Calculated properties

Formula & Space group & Case & measured & Method & Result \\
\hline
lithium orthothiosilicate (Li$_{4}$SiS$_{4}$) & Pnma & - & - & HSE06 & calculated band gap 4.42 eV \\
Mg3Pt & P63/mmc & - & - & r2SCAN & magnetic moment 0.00 μB per atom \\
CoOsSbO$_{6}$ & P4$_{2}$nm & - & - & r2SCAN & states at Fermi level 0.526 per eV per atom \\
ThNiSn & F-43m & - & - & r2SCAN & calculated least direct gap 0.53 eV \\
Mn$_{3}$Ni & Fm$\bar{3}$m & - & - & r2SCAN & largest atomic moment 3.71 μB; magnetisation 1.03 T; size of the spin polarisation at Fermi level 10 %; lead of parallel spins over the best other order -119 meV per magnetic atom \\
CeGdNi$_{2}$ & Amm2 & - & - & r2SCAN & bulk modulus 67 GPa \\
Ta$_{4}$RuC$_{3}$ & R$\bar{3}$m & - & - & r2SCAN & density 14.34 g/cm³; energy above competing phases 70 meV/atom; cohesive energy 8.20 eV/atom; states at Fermi level 0.46 per eV per atom \\
copper(II) hydroxyfluoride (Cu(OH)F) & P2$_{1}$/c & - & volume = 9.87 Å³/atom (diffraction) & r2SCANh & volume 9.0 Å³ per atom \\
TlBiHf2O6 & Pmc21 & - & - & r2SCAN & magnetic moment 0.00 μB per atom \\
Cs$_{3}$HgBr$_{5}$ & I4/mcm & - & - & r2SCAN+rVV10 & magnetic moment 0.00 μB per atom \\
Rb$_{2}$PdH$_{2}$ & I4/mmm & - & - & r2SCAN & density 3.92 g/cm³; energy above competing phases -37 meV/atom; cohesive energy 2.34 eV/atom \\
SrTa2O6 & Pnma & - & - & G₀W₀@r2SCAN & calculated excess of the least direct gap over the band gap by G0W0, before the exciton 0.00 eV \\
Mg$_{5}$NiMnO$_{8}$ & Immm & - & - & r2SCAN+U & density 4.24 g/cm³; states at Fermi level 0.017 per eV per atom \\
LiLa$_{4}$RhO$_{8}$ & Cmmm & - & - & r2SCAN & largest atomic moment 1.05 μB; magnetisation 0.00 T; lead of parallel spins over the best other order -103 meV per magnetic atom \\
RhPd$_{8}$As & Cmcm & - & - & PBE & magnetic moment 0.00 μB per atom \\
LiLuMgAg & F$\bar{4}$3m & - & - & r2SCAN & volume 21.0 Å³ per atom \\
ThMnC$_{2}$ & Amm2 & - & - & r2SCAN & energy above competing phases 18 meV/atom; states at Fermi level 0.12 per eV per atom \\
Cr$_{5}$Ge$_{3}$ & I4/mcm & - & - & r2SCAN & formation energy -0.01 eV per atom \\
SrLaFeTcO$_{6}$ & P2$_{1}$ & - & - & r2SCAN & volume 12.3 Å³ per atom \\
MgBe2F6 & C2 & - & - & r2SCAN0 & volume 12.8 Å³ per atom \\
BaSbO$_{2}$(OH)$_{3}$ & C2/m & - & - & r2SCAN+rVV10 & magnetic moment 0.00 μB per atom \\
ordered VBr$_{0.5}$Cl$_{1.5}$ & R$\bar{3}$m & - & - & r2SCAN & largest atomic moment 2.46 μB; magnetisation 0.00 T; lead of parallel spins over the best other order -33 meV per magnetic atom \\
CsAuCl$_{2}$ & P6$_{3}$/mmc & - & - & HSEsol & magnetic moment 0.00 μB per atom \\
Ni$_{7}$O$_{8}$ & P4/mmm & - & - & PBE+U & magnetic moment 0.00 μB per atom \\
potassium diiodoaurate(I) (KAuI$_{2}$) & P2$_{1}$/c & - & - & r2SCAN+rVV10 & calculated band gap 3.15 eV \\
CaCrCl$_{4}$ & I4/mcm & double counting: following, kelvin: 600 & - & PBEsol+DMFT at 600 K, paramagnetic & paramagnet's largest lasting local moment along one axis by DMFT 4.0 μB \\
BaCdO$_{2}$ & P6$_{3}$/mmc & - & - & r2SCAN & calculated band gap 2.34 eV \\
Te2SO7 & Pmn21 & - & - & an optimally tuned hybrid (PBE-based, with a spin-orbit correction) & calculated excess of the least direct gap over the band gap, by the optimally tuned hybrid 0.06 eV \\
MnFe$_{2}$Si$_{2}$ & P4/m & - & - & PBE & largest atomic moment 2.22 μB; magnetisation 0.00 T; size of the spin polarisation at Fermi level 0.0 %; lead of parallel spins over the best other order -67 meV per magnetic atom \\
As$_{2}$TeSe$_{2}$ & Cmc2$_{1}$ & - & - & r2SCAN+rVV10 & density 4.95 g/cm³; energy above competing phases 39 meV/atom; cohesive energy 2.86 eV/atom \\
Mg3(BO3)I3 & P21 & - & - & PBE & formation energy -1.91 eV per atom \\
potassium ferrate(V) (K$_{3}$FeO$_{4}$) & I$\bar{4}$2m & - & - & PBE & density 2.38 g/cm³; energy above competing phases 21 meV/atom; cohesive energy 3.91 eV/atom \\